Computed values

TPSS run on Ti8Si7Ge (P2/m) finished: N(E) within ~0.4 eV of EF = 0.594 states/eV per atom
DFT-r2SCAN run on D023 ZrAl3 (I4/mmm) finished: N(E) within ~0.2 eV of EF = 0.250 states/eV per atom, Tm = 1898 K [measured: melting point = 1580 °C]
DFT-PBE run on HfNbGe2O8 (P-4m2), at 4.5 GPa finished: theoretical band gap = 0.00 eV
DFT-PBE run on potassium sodium silver selenide K2Na3Ag3Se4 (Cm), +1% biaxial strain in the (001) plane finished: longest Se bond length in the first coordination shell = 2.847 Å, perpendicular strain ε⊥ along the (001) normal = -0.750 %
DFT-PBE run on ordered AlP0.75As0.25 (Amm2), +2% biaxial strain in the (001) plane finished: electron effective mass m* = 0.35 m0
DFT-PBEsol run on half-Heusler HfPtGe finished: average volume per atom = 19.0 Å³/atom
DFT-PBE run on Na2SO4 (Cmcm) finished: crystallographic density Dx = 2.578 g/cm3, avg. NN distance rNN = 1.746 Å, unit cell dimension a = 5.725 Å, lattice constant b = 9.079 Å, c-axis length = 7.040 Å, average distance from the S site to its 4 nearest neighbors = 1.498 Å [measured: density = 2.696 g/cm³ (III (orthorhombic)), a = 5.627, b = 8.966, c = 6.974 Å (diffraction, on the paper's own axes)]
DFT-PBE run on Sr6CN2Te (P4/mmm) (remark: doubtful: it includes the strain energy of another functional's geometry) finished: enthalpy of formation = -0.34 eV per atom